Computed values

1. Ta4AlC3 MAX phase: SCAN volume 12.5 Å^3/atom [experiment: volume 12.64 Å³/atom (293 K, diffraction)]
2. ferruccite (sodium tetrafluoroborate): SCAN volume 11.3 Å^3/atom [experiment: volume 12.11 Å³/atom (diffraction)]